Simulation summary

Calculations on Pb1 Se2 Ta1 in P-6m2 with DFT (LDA) yield a near-Fermi-level density of states (DOS, window half-width ≈ 0.2 eV) of 0.439 states/eV per atom and a Fermi velocity averaged over the Fermi surface of 4.885 10⁵ m/s.
With DFT (r2SCAN), we obtain for Cd3 O2 Se1 in P-3m1 a near-Fermi-level density of states (DOS, window half-width ≈ 0.2 eV) of 0.115 states/eV per atom.
With PET-OMat-S (machine-learned potential), we obtain for Co2 Mn1 Ti1 in Fm-3m a lowest optical phonon frequency at Γ (imaginary shown as negative) of 206.1 cm⁻¹.
Calculations on MgO in F-43m with PBE0@PBE yield a calculated band-gap energy of 6.12 eV. Experiment gives MgO (Fm-3m) a band gap of 7.7 eV (direct, optical).
Calculations on C3 Ta2 W1 in Immm with DFT-PBEsol yield an E_form of -0.40 eV/atom.
With DFT-PBEsol, we obtain for LaB12Si in P4/mmm a lattice constant a of 4.122 Å, a c lattice constant of 8.253 Å, a theoretical density of 3.514 g/cm³ and an average nearest-neighbor distance ⟨dNN⟩ of 1.845 Å.
With PET-MAD-S 1.6 (machine-learned potential), we obtain for ZrHfO4 in P-4m2 (+1% biaxial strain in the (001) plane) a volume per atom of 11.4 Å³/atom.
Calculations on Re1 Se4 Ta1 in P-6m2 with PBE+D3(BJ) yield an E_form of -0.48 eV/atom.
Calculations on CsCl-type MgAg with SevenNet-0 (machine-learned potential) yield a volume per atom of 18.6 Å³/atom. When it is measured, the volume is 18.00 Å³/atom (diffraction).
With DFT-PBEsol, we obtain for As1 Cr2 Ga1 in P2_1 (+6.75% shear strain between [100] and [010]) a calculated band-gap energy of 0.00 eV.
Calculations on CaVF5 in C2/c with DFT (r2SCAN) yield a highest spin magnetic moment among all atomic sites of 1.860 μ_B.
With DFT-PBE, we obtain for Bi1 O6 Sr2 Ti1 in P4/mmm a volume per atom of 14.6 Å³/atom.
With SevenNet-0 (machine-learned potential), we obtain for Hf1 Mg4 O8 Ti1 in P222_1 (+0.8% biaxial strain in the (001) plane) a volume per atom of 11.6 Å³/atom.
With PET-OMat-S (machine-learned potential), we obtain for Li12 O11 S1 Sc4 in Amm2 a volume per atom of 12.1 Å³/atom.
Calculations on Zn2SSe in R3m (+1.2% uniaxial strain along [0001]) with DFT-PBEsol yield an E_strain of 0.906 meV/atom and a uniaxial stress (+ tensile, − compressive) of 1.296 GPa.
With DFT-PBEsol, we obtain for As1 Cu1 F3 Li4 in P6/mmm (at 3 GPa) a near-Fermi-level density of states (DOS, window half-width ≈ 0.2 eV) of 0.435 states/eV per atom.
With PET-OMat-S (machine-learned potential), we obtain for B2 MgAu a Hill-averaged shear modulus GH of 32.49 GPa, a polycrystalline Young's modulus (Hill) of 85.94 GPa, a C11 of 104.8 GPa, a C12 of 68.62 GPa, a C44 of 48.05 GPa and a VRH Poisson's ratio of 0.323.
With DFT (LDA), we obtain for ordered CdS0.5Se0.5 in P3m1 a hole eff. mass (directional harmonic avg.) of 0.186 m_e.
With GW (G₀W₀@PBE), we obtain for Na1 Nb1 O3 in R3m (+1.5% biaxial strain in the (0001) plane) a calculated band-gap energy of 3.90 eV. Measurements on unstrained Na1 Nb1 O3 (Pbcm) find a band gap of 3.4 eV (approximate typical value).
With GW (G₀W₀@PBEsol), we obtain for zinc-blende GeC in F-43m (-2.25% biaxial strain in the (110) plane, other dimensions held) a calculated minimum vertical band gap of 4.756 eV.
Calculations on Ba1 Ni1 O6 Sr1 W1 in F-43m (-0.8% uniaxial strain along [001]) with DFT (r2SCAN) yield a net magnetization of 0.20 μ_B/atom.
Calculations on NaInO2 in R-3m (+2.4% biaxial strain in the (0001) plane, other dimensions held) with GLLB-SC (remark: doubtful) yield a hole eff. mass (directional harmonic avg.) of 2.355 m_e.
With TPSS, we obtain for VMoB4 in P-6m2 a near-Fermi-level density of states (DOS, window half-width ≈ 0.4 eV) of 0.315 states/eV per atom.
Calculations on Cu2 In1 O4 Sc1 in P-3m1 with WC yield an E_form of -1.85 eV/atom.
With rev-vdW-DF2, we obtain for Ge2 Mg1 Te5 Ti1 in P3m1 (+0.75% shear strain between [1-100] and [0001]) a net magnetization of 0.03 μ_B/atom.
Calculations on In8Te3Se3S2 in P3m1 (+1.2% uniaxial strain along [1-100]) with HSE06@PBE yield a calculated minimum vertical band gap of 0.366 eV.
With PET-MAD-S 1.6+D3(BJ) (machine-learned potential), we obtain for Al1 As3 Ga2 in P3m1 a Hill-averaged shear modulus GH of 40.52 GPa, a polycrystalline Young's modulus (Hill) of 101.4 GPa, a VRH Poisson's ratio of 0.251, an empirically estimated Vickers hardness of 6.119 GPa, a speed of sound (longitudinal, polycrystalline) of 5.033 km s⁻¹ and a transverse sound velocity vt of the polycrystalline aggregate of 2.901 km s⁻¹.
Calculations on Bi1 Sr1 in Cmcm with SCAN yield a near-Fermi-level density of states (DOS, window half-width ≈ 0.2 eV) of 0.742 states/eV per atom and a Fermi velocity averaged over the Fermi surface of 4.333 10⁵ m/s.
With DFT-PBE, we obtain for PbSnSeTe in R3m (at 2 GPa) a lowest optical phonon frequency at Γ (imaginary shown as negative) of 34.01 cm⁻¹.
With rigid-ion Morse (force field), we obtain for O8 Si1 Sn1 Zn4 in I-4 (-1.5% biaxial strain in the (110) plane) (remark: without LO-TO splitting) an ω_max(Γ) of 858 cm⁻¹.
With PBE0@PBE, we obtain for Bi1 Na1 O6 Sn2 in P4mm (at 1.5 GPa) a calculated band-gap energy of 3.90 eV.
With DFT-PBE, we obtain for TiAs in Fm-3m (-3% biaxial strain in the (001) plane) a near-Fermi-level density of states (DOS, window half-width ≈ 0.2 eV) of 0.741 states/eV per atom, a Fermi velocity averaged over the Fermi surface of 4.513 10⁵ m/s, an E_strain of 32.94 meV/atom and an average in-plane stress (tensile positive) of -10.95 GPa.